Task: estimate the DFT-LDA result for NiSe [P6$_3$mc, #186].
Answer: volume 17.1 Å³ per atom
Measurements on NiSe (P63/mmc) find a volume of 15.55 Å³/atom (diffraction).

Q: What does PET-OMat-S+D3(BJ) (machine-learned potential) give for TaSbO5 [I4mm] (remark: without LO-TO splitting)?
A: The top optical phonon is 1000 cm⁻¹.

Task: estimate the GGA-PBEsol result for AuCuSn$_2$ [P$\bar{3}$1m, #162] (-1.2% uniaxial strain along [1-100]).
Answer: lattice constant a 7.308 Å, lattice constant c 5.247 Å, density 10.12 g/cm³, mean distance to the nearest neighbour 2.683 Å, shortest distance from Sn to its first shell of neighbours 2.738 Å and longest distance from Sn to its first shell of neighbours 2.830 Å

Q: What does PET-OMat-S (machine-learned potential) give for ordered Zr$_{0.4}$Hf$_{0.6}$N [I4/mmm, #139]?
A: The elastic constant C44 is 101.9 GPa, the Poisson's ratio (Hill average) is 0.273, the longitudinal speed of sound in a polycrystal is 6.194 km/s, the transverse speed of sound in a polycrystal is 3.460 km/s and the elastic Debye temperature is 503.1 K.

Task: estimate the GGA-PBE result for YSc$_6$InN$_8$ [C2/m, #12] (+1.6% uniaxial strain along [001]).
Answer: volume 12.3 Å³ per atom

Q: What does r²SCAN give for Pt$_3$Pd$_2$Ni$_3$Si$_4$ [Pm, #6] (+0.5% uniaxial strain along [001])?
A: The density of states within about 0.4 eV of the Fermi level is 0.195 states/eV per atom.

Task: estimate the GGA-PBE result for Ga$_2$AlPAs$_2$ [P3m1, #156] (-1% biaxial strain in the (0001) plane).
Answer: energy relative to the unstrained cell 2.285 meV/atom and mean in-plane stress, positive in tension -1.643 GPa

Q: What does HSE06@PBE give for CsLiTa2O6 [Pmm2]?
A: The calculated smallest direct gap is 5.384 eV.

Q: What does optB88-vdW give for Sc3V3Bi2 [Amm2] (at 2 GPa) (remark: doubtful)?
A: The volume is 19.7 Å³ per atom.

Q: What does rev-vdW-DF2 give for ordered Ge$_{0.5}$Sn$_{0.5}$O [P4/nmm, #129] (at 4 GPa)?
A: The change in volume is -8.819 %.

Q: What does GGA-PBE give for Li$_2$TaNbS$_6$ [R3, #146] (+2% biaxial strain in the (0001) plane, other dimensions held)?
A: The mean distance to the nearest neighbour is 2.384 Å, the shortest distance from Nb to its first shell of neighbours is 2.328 Å and the longest distance from Nb to its first shell of neighbours is 2.671 Å.

Q: What does SevenNet-0 (machine-learned potential) give for TlScS$_2$ [P6$_3$/mmc, #194]?
A: The energy of formation is -1.39 eV per atom.

Task: estimate the r²SCAN+rVV10 result for Ga$_2$NI [P$\bar{6}$m2, #187] (on the lattice of Ga2NBr).
Answer: density of states within about 0.2 eV of the Fermi level 0.160 states/eV per atom

Task: estimate the GGA-PBE result for ZnGeN$_2$ [P3m1, #156] (+0.8% uniaxial strain along [11-20]).
Answer: lowest optical phonon at the zone centre (negative if imaginary) 117.6 cm⁻¹

Task: estimate the SevenNet-0 (machine-learned potential) result for Sr2ZrNbO6 [P4/mmm].
Answer: elastic constant C44 50.14 GPa, Poisson's ratio (Hill average) 0.308, longitudinal speed of sound in a polycrystal 6.845 km/s, transverse speed of sound in a polycrystal 3.603 km/s and elastic Debye temperature 495.1 K

Q: What does PET-OMat-S (machine-learned potential) give for Ga$_2$Al$_3$P$_3$As$_2$ [R3m, #160]?
A: The bulk modulus is 73 GPa.

Q: What does rVV10 give for Y$_2$PF$_3$ [Cmmm, #65] (at 6 GPa)?
A: The hole mass (harmonic mean over directions) is 1.920 m_e.

Q: What does GGA-PBE give for Fe$_2$Cd$_3$Ge [Fd$\bar{3}$m, #227]?
A: The largest spin moment on one atom is 2.340 μB.

Q: What does GGA-PBEsol give for KY$_2$CuS$_4$ [Cmcm, #63]?
A: The mean electron mass is 0.72 electron masses.

Task: estimate the DFT-LDA result for Sn$_4$SiC$_3$ [P3m1, #156].
Answer: density of states within about 0.2 eV of the Fermi level 0.317 states/eV per atom

Q: What does DFT-LDA give for NiAs-type NbS [P6$_3$/mmc, #194] (remark: without LO-TO splitting)?
A: The top optical phonon is 408 cm⁻¹.

Task: estimate the GGA-PBEsol result for CaFeF$_4$ [I4/mcm, #140] (-2.4% biaxial strain in the (001) plane) (remark: doubtful: the gap is so narrow that the bands may be crossed or inverted).
Answer: calculated band gap 0.06 eV

Q: What does PET-OMat-S (machine-learned potential) give for ordered NiGe$_{0.5}$Si$_{0.5}$ [P2$_1$, #4]?
A: The shear modulus (Hill average) is 32.65 GPa, the Young's modulus (Hill average) is 91.07 GPa, the Poisson's ratio (Hill average) is 0.395, the longitudinal speed of sound in a polycrystal is 5.053 km/s, the transverse speed of sound in a polycrystal is 2.109 km/s and the elastic Debye temperature is 307.4 K.

Q: What does rigid-ion Morse (force field) give for GeSi$_2$O$_6$ [C2, #5] (-1% uniaxial strain along [100])?
A: The energy relative to the unstrained cell is 0.250 meV/atom and the uniaxial stress, positive in tension is -0.565 GPa.

Task: estimate the DFT-LDA result for Rb$_2$MoO$_4$ [Fd$\bar{3}$m, #227].
Answer: volume 18.1 Å³ per atom
When Rb2MoO4 (C2/m) is measured, the volume is 20.24 Å³/atom (diffraction).

Task: estimate the GGA-PBE result for CsAuF$_2$ [R$\bar{3}$m, #166] (remark: doubtful).
Answer: hole mass (harmonic mean over directions) 2.209 m_e

Task: estimate the mBJ result for Ba$_2$TiSnO$_6$ [Fm$\bar{3}$m, #225] (remark: doubtful).
Answer: hole mass (harmonic mean over directions) 1.252 m_e

Task: estimate the PET-OMat-S (machine-learned potential) result for RbAuO$_2$ [Cmcm, #63].
Answer: volume 22.9 Å³ per atom
When it is measured, the volume is 20.89 Å³/atom (diffraction).

Task: estimate the HSE result for ScInGaN$_3$ [P$\bar{3}$m1, #164].
Answer: calculated smallest direct gap 2.312 eV

Task: estimate the rev-vdW-DF2 result for H$_2$CoO$_2$ [P$\bar{3}$m1, #164] (+1.6% biaxial strain in the (0001) plane).
Answer: spin polarisation near the Fermi level -99.88 %, largest spin moment on one atom 2.615 μB, energy relative to the unstrained cell 2.273 meV/atom and mean in-plane stress, positive in tension 2.527 GPa

Task: estimate the PET-OMAD-S (machine-learned potential) result for PtGe$_4$Se$_3$Te$_2$ [R3m, #160].
Answer: lowest optical phonon at the zone centre (negative if imaginary) -27.39 cm⁻¹

Q: What does DFT-LDA give for LiFeS$_2$ [P$\bar{3}$m1, #164]?
A: The calculated band gap is 0.00 eV.